Simulation summary

CuPt-ordered InGaP$_{2}$, (11$\bar{2}$0) surface, 4.1 Å film / GLLB-SC / computed E$_{gap}$ 3.19 eV; vs observed: bulk Ga0.5In0.5P (CuPt-ordered, R3m): band gap 1.85 eV (298 K, ordered alloy, smallest gap observed)
ScAu2In (Fm-3m), (110) surface, 9.5 Å film / DFT-r2SCAN / computed E$_{gap}$ 0.00 eV
In5GaTe3Se3 (Cm), sheet, 1 layer / DFT-r2SCAN / computed E$_{gap}$ 1.90 eV
PdBiSb (P$\bar{1}$), (001) surface, 12.6 Å film / DFT-PBE / computed E$_{gap}$ 0.00 eV
GaAlAsSb (P3m1), (11$\bar{2}$0) surface, 8.3 Å film / DFT-r2SCAN / computed E$_{gap}$ 1.30 eV
KF (Fm$\bar{3}$m), (001) surface, 8.1 Å film / PBE0@PBE / computed E$_{gap}$ 7.75 eV; vs observed: bulk KF (NaCl structure, Fm-3m): band gap 11.0 eV (approximate value)
4H-SnS$_{2}$ / HSE06@PBE / computed E$_{gap}$ 1.89 eV; vs observed: band gap 2.22 eV (4-layer polytype, optical absorption)
B32 LiZn, (111) surface, 14.0 Å film / DFT-r2SCAN / computed E$_{gap}$ 0.00 eV
WVS3Te (Pmn2_1), two-dimensional (2D) nanosheet, N = 2 layers / optB88-vdW / computed E$_{gap}$ 0.00 eV
wurtzite InP (P6$_{3}$mc), (10$\bar{1}$0) surface, 7.2 Å film / DFT-r2SCAN / computed E$_{gap}$ 1.54 eV; vs observed: InP (P63mc): band gap 1.42 eV (nanostructure, 300 K, photoluminescence)
NiCu$_{3}$ (C2/m), (010) surface, 5.0 Å film / DFT (LDA) / computed E$_{gap}$ 0.00 eV; vs observed: bulk Cu0.75Ni0.25 (alloy, Fm-3m): band gap 0 eV (metallic, no gap)
RbKBr2 (P4/mmm) / PBE+D3(BJ) / computed E$_{gap}$ 4.10 eV
AlN (F$\bar{4}$3m), (110) surface, 12.4 Å film / r2SCAN+D3(BJ) / computed E$_{gap}$ 3.25 eV; vs observed: bulk AlN (zinc blende, F-43m): band gap 5.34 eV (indirect)
KLiZnS$_{2}$ (I$\bar{4}$m2), (100) surface, 3.9 Å film / DFT-PBEsol / computed E$_{gap}$ 2.63 eV
ferroelectric LiNbO$_{3}$ (R3c) / HSE06@PBE / computed E$_{gap}$ 5.52 eV; vs observed: band gap 4.0 eV (trigonal)
Al$_{2}$PAs (Cm), (010) surface, 4.0 Å film / PBE+D3 / computed E$_{gap}$ 2.13 eV
CdI2-type HfSe$_{2}$ / DFT-HSE06 / computed E$_{gap}$ 0.93 eV; vs observed: band gap 1.31 eV (20 K, transmittance and thermoreflectance)
Ge$_{5}$STe$_{4}$ (Cm), (010) surface, 6.1 Å film / DFT-HSE06 / computed E$_{gap}$ 0.73 eV
Al$_{2}$AsSb (R3m) / DFT-PBEsol / computed E$_{gap}$ 0.41 eV
alpha-CsReO$_{4}$, (001) surface, 14.7 Å film / DFT (LDA) / computed E$_{gap}$ 4.12 eV
Sc3AlN4 (C2/m) / DFT-PBEsol / computed E$_{gap}$ 0.19 eV
Si$_{2}$N$_{2}$O (Cmc2$_{1}$), (110) surface, 14.1 Å film / PBE0@PBE / computed E$_{gap}$ 6.03 eV
Ga$_{2}$TeSe (P6$_{3}$mc), nanosheet, 1 layer / revTPSS / computed E$_{gap}$ 1.45 eV; vs observed: GaTe0.5Se0.5 (alloy, monoclinic, C2/m): band gap 1.8 eV (nanostructure, photoluminescence)
BiAlS3 (P3m1), sheet, 1 layer / HSEsol / computed E$_{gap}$ 2.22 eV